DFT results

formula & symmetry & method & remark & result & experimental value \\
\hline
Sc$_{2}$PtSn$_{2}$ & Immm & r2SCAN meta-GGA & the magnetic order is undecided & largest atomic moment 0.12 μB; magnetisation 0.05 T; size of the spin polarisation at Fermi level 8 %; lead of parallel spins over the best other order 2 meV per magnetic atom & - \\
PbCuO$_{3}$ & Cc & r2SCAN meta-GGA & - & largest atomic moment 0.63 μB; magnetisation 0.00 T; size of the spin polarisation at Fermi level 0.0 %; lead of parallel spins over the best other order -30.5 meV per magnetic atom & - \\
EuGd$_{2}$O$_{4}$ & Cmcm & DFT (PBE) & - & largest atomic moment 6.73 μB; magnetisation 0.76 T; size of the spin polarisation at Fermi level 81 %; lead of parallel spins over the best other order -15 meV per magnetic atom & EuGd2O4 (Pnma): saturation moment per atom 3 μB (powder, in a saturating field, DC magnetization down to 2 K) \\
TcO(SO$_{4}$) & C2/c & r2SCAN meta-GGA & - & largest atomic moment 1.58 μB; magnetisation 0.41 T & - \\
LiMn$_{2}$Ti$_{3}$O$_{8}$ & C2/m & r2SCAN meta-GGA & - & largest atomic moment 4.09 μB; magnetisation 0.00 T; lead of parallel spins over the best other order -24 meV per magnetic atom & - \\
Ba$_{4}$Cu$_{3}$ReO$_{12}$ & R$\bar{3}$m & r2SCAN meta-GGA & the magnetic order is undecided & largest atomic moment 0.71 μB; magnetisation 0.09 T & - \\
CeNi$_{2}$Ga$_{7}$ & Cmcm & r2SCAN meta-GGA & the magnetic order is undecided & largest atomic moment 0.93 μB; magnetisation 0.00 T; size of the spin polarisation at Fermi level 0.0 %; lead of parallel spins over the best other order -1 meV per magnetic atom & - \\
Eu2ScTaN4 & P2/m & r2SCAN meta-GGA & - & largest atomic moment 6.53 μB; magnetisation 0.00 T; size of the spin polarisation at Fermi level 0.0 %; lead of parallel spins over the best other order -22 meV per magnetic atom & - \\